First-principles data

With PBEsol, we obtain for CrLi2F6 (P42/mnm, no. 136) (+1% strain applied along the [001] axis) a largest spin moment on one atom of 1.919 μB, an energy relative to the unstrained cell of 0.099 meV/atom and a uniaxial stress, positive in tension of 0.904 GPa. With r2SCAN, we obtain for GaInCo3O6 (Cm, no. 8) a largest spin moment on one atom of 2.610 μB. With PBE, we obtain for HfCo2Ge2 (Pbcm, no. 57) a largest spin moment on one atom of 0.000 μB. With PBE+U, we obtain for Cr4SrBa3O12 (Pmmm, no. 47) a largest spin moment on one atom of 2.530 μB. With r2SCAN, we obtain for Mn2InRbF10 (Pmma, no. 51) a largest spin moment on one atom of 3.860 μB. With PBE, we obtain for Al9Fe3Y (C2/m, no. 12) a largest spin moment on one atom of 1.470 μB. Calculations on TaNbCo4 (P-6m2) (+1.2% biaxial strain in the (0001) plane) with PBEsol (remark: doubtful) yield a largest spin moment on one atom of 1.004 μB and a mean in-plane stress, positive in tension of 5.110 GPa. Calculations on NiCr3O7 (R-3) with r2SCAN yield a largest spin moment on one atom of 2.280 μB. Calculations on V5O12 (C2, no. 5) with PBE yield a largest spin moment on one atom of 0.644 μB. With PBE, we obtain for H2PbNi2As2O10 (C2/m, no. 12) (at the lattice parameters of H2PbRu2As2O10) a largest spin moment on one atom of 0.788 μB. Calculations on HfNi5La3O14 (P321, no. 150) with PBE+U yield a largest spin moment on one atom of 2.090 μB. With r2SCAN, we obtain for Cr8FeMn3O16 (Cm, no. 8) a largest spin moment on one atom of 4.450 μB. With vdW-DF, we obtain for VAsCl (Amm2) (-4.5% biaxial strain in the (100) plane) (remark: doubtful) a largest spin moment on one atom of 0.630 μB. With PBE+U, we obtain for Cr3CuScO8 (P63mc, no. 186) a largest spin moment on one atom of 2.620 μB. With r2SCAN, we obtain for Cr4MgCaO8 (Pmmn, no. 59) a largest spin moment on one atom of 2.840 μB. Calculations on Fe6Cd4SbO12 (Fmm2) with r2SCAN yield a largest spin moment on one atom of 3.940 μB. With PBEsol, we obtain for MnCd4Se5 (R3m, no. 160) (at 4 GPa) a largest spin moment on one atom of 4.235 μB. With revPBE, we obtain for L12-ordered PtFe3 a largest spin moment on one atom of 2.778 μB. Experiment gives it an ordered moment of 2.7 μB (for Fe). With LDA, we obtain for NiCu (Fdd2) a largest spin moment on one atom of 0.106 μB. With PBE+U, we obtain for Fe4GdSi2 (P42/mnm, no. 136) a largest spin moment on one atom of 6.980 μB. Calculations on MnTe (P63/mmc, no. 194) with RPBE yield a largest spin moment on one atom of 3.835 μB. When it is measured, the ordered moment is 4.62 μB (for Mn, at 2 K, by neutron diffraction, on a single crystal). Calculations on V3TaO8 (Cmmm, no. 65) (+1.6% biaxial (100) strain at constant perpendicular cell length) with PBE yield a largest spin moment on one atom of 1.336 μB. With PBE, we obtain for Mn21Lu2C6 (Fm-3m, no. 225) a largest spin moment on one atom of 1.950 μB. With PBEsol, we obtain for CrF3 (R-3c, no. 167) ((0001)-plane biaxial strain: +2.4%) a largest spin moment on one atom of 2.375 μB, an energy relative to the unstrained cell of 2.048 meV/atom and a mean in-plane stress, positive in tension of 1.211 GPa. As measured, unstrained CrF3 (R-3c) has an ordered moment of 3 μB (for Cr, 4.2 K).